Computed values

cesium lanthanum cadmium telluride (CsLaCdTe3) (Cmcm)
functional: r²SCAN+rVV10
volumetric mass density: 5.40 g/cc
energy relative to the most stable decomposition products: -20 meV per atom
E_coh: 3.68 eV atom⁻¹
experiment: density = 5.404 g/cm³ (orthorhombic, calculated from X-ray cell)

As2 O9 Zn4 (P2_1/c)
functional: r²SCANh
volume: 12 Å³/atom
experiment: volume = 11.88 Å³/atom (diffraction)